Simulation summary

r2SCAN meta-GGA predicts that olivine-type Cd2GeO4 (Pnma) has a theoretical E_gap of 1.71 eV. In experiments on it, the band gap is 3.15 eV (indirect).
CAM-B3LYP predicts that pyrite-type MnSe₂ (at the r2SCAN geometry) has a theoretical E_gap of 4.42 eV.
r2SCAN+D3 gives Na2Te (Fm-3m) a theoretical E_gap of 2.75 eV.
r2SCAN0 gives K₃Ta₂AsS₁₁ (Cc) (at the r2SCAN geometry) a theoretical E_gap of 3.65 eV. Experiment gives it an optical gap of 2.21 eV (powder, electronic absorption spectroscopy).
HSE06, corrected for spin-orbit coupling predicts that Rb3Ta2AsS11 (Cc) has a theoretical E_gap of 2.83 eV. When it is measured, the optical gap is 2.21 eV (powder, electronic absorption spectroscopy).
PBE0 predicts that BaSrTi₂O₆ (Fm3̄m) (at the r2SCAN geometry) has a theoretical E_gap of 4.02 eV. Experiment gives Ba0.5Sr0.5TiO3 (alloy, Pm-3m) an optical gap of 3.05 eV (film, spin-coated at 5500 rpm on Si, annealed at 850 C, Tauc plot from reflectance).
HSE06, corrected for spin-orbit coupling gives double perovskite Ba₂NiWO₆ a theoretical E_gap of 4.60 eV. Experiment gives Ba2NiWO6 (Fm-3m) a band gap of 3.2 eV (powder, UV-visible diffuse reflectance).
r2SCAN+D3 predicts that NiSO4·H2O (C2/c) has a theoretical E_gap of 3.26 eV.
r2SCANh predicts that cubic GaMo₄S₈ has a theoretical E_gap of 0.81 eV.
vdW-DF3-opt2 gives Rb₃Ti₃O(PO₄)₃(P₂O₇) (Pca2₁) a theoretical E_gap of 2.70 eV. Experiment gives Rb3Ti3O(PO4)3(P2O7) (Pca21) a band gap of 3.54 eV (orthorhombic, UV-Vis diffuse reflectance).
r2SCAN with spin-orbit coupling predicts that KSi₂P₃ (C2/c) (at the r2SCAN geometry) has a theoretical E_gap of 1.23 eV.
QSGW with the vertex predicts that Cs₃Bi₂I₆Cl₃ (P3̄m1) (lattice parameters and atomic positions from r2SCAN+rVV10) has a theoretical E_gap of 3.68 eV. In the lab, it shows an optical gap of 2.07 eV.
BEEF-vdW gives rock salt PbSe (Fm3̄m) a theoretical E_gap of 0.61 eV. In experiments on it, the band gap is 0.27 eV (approximate).
r2SCANh gives KB₆ (Pm3̄m) a theoretical E_gap of 0.00 eV.
HSE06, corrected for spin-orbit coupling gives stolzite (PbWO₄) a theoretical E_gap of 4.30 eV. Measurements on PbWO4 (I41/a) find a band gap of 3.9 eV (scheelite).
r2SCANh predicts that CuF (F4̄3m) has a theoretical E_gap of 0.00 eV.
HSE06 hybrid DFT gives vacancy-ordered double perovskite Cs2SnBr6 (Fm-3m) (on the r2SCAN+rVV10 structure) a theoretical E_gap of 2.36 eV.
G0W0@r2SCAN+U gives BaMnO3 (P63mc) (on the r2SCAN+U structure) a theoretical E_gap of 4.21 eV.
HSEsol gives ZnS₂ (Pa3̄) a theoretical E_gap of 2.42 eV. Experiment gives it a band gap of 2.7 eV.
CAM-B3LYP predicts that hausmannite (Mn₃O₄) (cell and ions relaxed in r2SCAN+U) has a theoretical E_gap of 6.00 eV.
r2SCANh gives CsDyZnTe₃ (Cmcm) (lattice parameters and atomic positions from r2SCAN+rVV10) (remark: 4f levels left out) a theoretical E_gap of 2.21 eV. As measured, it has a band gap of 2.12 eV (approximate value).
G0W0@HSE06 predicts that α-MgH2 (P42/mnm) (on the r2SCAN structure) has a theoretical E_gap of 6.54 eV.
revTPSS gives Cu3PS4 (Pmn21) a theoretical E_gap of 1.19 eV.
HSE06 hybrid DFT predicts that chalcopyrite ZnGeAs₂ (I4̄2d) has a theoretical E_gap of 1.04 eV. As measured, ZnGeAs2 (I-42d) has a band gap of 1.15 eV.